{"formula": "NbAs", "sg": "I41md", "xc": "CHGNet 0.3.0 (machine-learned potential)", "elastic tensor component C44 [GPa]": 32.59, "Poisson's ratio (Voigt–Reuss–Hill average)": 0.412, "longitudinal sound velocity vl (polycrystalline) [km/s]": 5.080, "polycrystalline shear wave velocity [km/s]": 1.962, "Debye temperature from elastic constants [K]": 253.4, "experiment": "Debye temperature = 450 K (Weyl semimetal phase, single crystal, calorimetric, thermal relaxation calorimetry)"}
{"formula": "Nb3TaS4Se4", "sg": "P3m1", "xc": "PBE+D3(BJ)", "density [g/cc]": 6.267, "average nearest-neighbor distance ⟨dNN⟩ [Å]": 2.518, "unit-cell parameter a [Å]": 3.364, "cell parameter along the c axis [Å]": 24.44, "⟨d⟩ from the Nb site to its 6 NNs [Å]": 2.531}
{"formula": "Ni2Pt2Co", "sg": "Imm2", "xc": "r2SCAN+rVV10", "net magnetization [μB per atom]": 0.84}
{"formula": "Sn3PtS5Se3", "sg": "Pm", "xc": "PBE+D3(BJ)", "directional harmonic mean hole mass ⟨1/mh*⟩⁻¹ [m_0]": 0.573}